Computed values

With PBEsol, we obtain for LiCdP (R-3m) a shear modulus (Hill average) of 34.12 GPa, a Young's modulus (Hill average) of 84.48 GPa, an elastic constant C11 of 113.3 GPa, an elastic constant C12 of 32.59 GPa and an elastic constant C13 of 26.87 GPa.

Calculations on Ta2Nb2CN (P3m1) with BEEF-vdW yield a volume of 13.9 Å³/atom.

With HSE06, we obtain for In2NSb (Pmc21) a calculated band gap of 0.00 eV.

With PBEsol, we obtain for KRbZrClI3Br2 (P1) a shear modulus (Hill average) of 4.51 GPa, a Young's modulus (Hill average) of 11.72 GPa, a highest zone-centre vibration of the computed cell of 295.4 cm⁻¹, an energy of mixing from Rb2ZrClI3Br2 and K2ZrClI3Br2 in the Cm structure of 0.197 meV/atom, a Poisson's ratio (Hill average) of 0.300 and a longitudinal speed of sound in a polycrystal of 1.986 km/s.

With PBEsol, we obtain for ordered Mg0.5Zn0.5Se (R3m) a calculated smallest direct gap of 1.568 eV.

With GAM, we obtain for Rb2AuI (R-3m) a bulk modulus of 10 GPa.

Calculations on PbSi2Ge3 (P3m1) with PBEsol yield a bulk modulus of 62 GPa.

With v2-sregTM, we obtain for InGa2BAs4 (R3m) (-0.8% biaxial strain in the (0001) plane) a density of states within about 0.2 eV of the Fermi level of 0.031 states/eV per atom.

Calculations on VAl (Cmmm) with PET-MAD-S 1.6 (machine-learned potential) yield a volume of 14.1 Å³/atom.

With HSE06, we obtain for Hf4SiP (I422) (remark: doubtful: it includes the strain energy of another functional's geometry) an energy of formation of -0.96 eV/atom.

With PBEsol, we obtain for LaNiAl4Ge2 (R-3m) (+1% biaxial strain in the (0001) plane) a volume of 19.4 Å³/atom.

With HSE06, we obtain for FrPbF3 (R3c) a calculated band gap of 4.54 eV.

Calculations on Ba2OsBiO6 (R-3) (-1.5% uniaxial strain along [1-100]) with MACE-MPA-0 (machine-learned potential) (remark: not the ground state; doubtful: the cells may differ in a second way, such as a distortion that only some of them made, so their differences needn't come from the stated change) yield an energy relative to the unstrained cell of -0.001 meV/atom and a uniaxial stress, positive in tension of -0.008 GPa.

With LDA, we obtain for IrAgCu2 (P4/mmm) an elastic Debye temperature of 300.2 K.

Calculations on MgPbSn2Te4 (P2/m) (+3% biaxial strain in the (001) plane) with PBEsol yield a volume of 31.3 Å³/atom.

Calculations on SrZnAs (C2/m) (on the lattice of SrZnP) with r2SCAN (remark: without LO-TO splitting) yield a top optical phonon of 211 cm-1.

Calculations on CsNa2SbO4 (I-42m) with LDA (remark: doubtful) yield a hole mass (harmonic mean over directions) of 1.438 m_e.

Calculations on IrSiGe (Pmn21) with HSE12s yield a volume of 16.0 Å³/atom.

With HSE06, we obtain for MgZn3O4 (P-43m) (at 4 GPa) a calculated band gap of 2.99 eV. Experimentally, MgZn3O4 (alloy, P63mc) has a band gap of 3.83 eV (film, optical absorption).

With PET-OMAD-S (machine-learned potential), we obtain for PbZnS2 (Pmn21) an energy of formation of -0.61 eV/atom.

Calculations on WSi5C6 (C222) with r2SCAN yield an energy of formation of 0.03 eV/atom.

With r2SCAN, we obtain for CsRb2InBr4 (P2/m) (+1.2% uniaxial strain along [010]) a calculated smallest direct gap of 3.615 eV.

With PET-OMat-S (machine-learned potential), we obtain for Sc3Rh2 (P-3m1) a lowest optical phonon at the zone centre (negative if imaginary) of 125.1 cm⁻¹.

Calculations on MoO3 (P63) (-2.4% biaxial strain in the (10-10) plane) with PBEsol (remark: without LO-TO splitting) yield a top optical phonon of 975 cm-1. In the lab, unstrained MoO3 (orthorhombic alpha, Pnma) shows a highest zone-centre phonon of 996 cm⁻¹ (300 K, micro-Raman).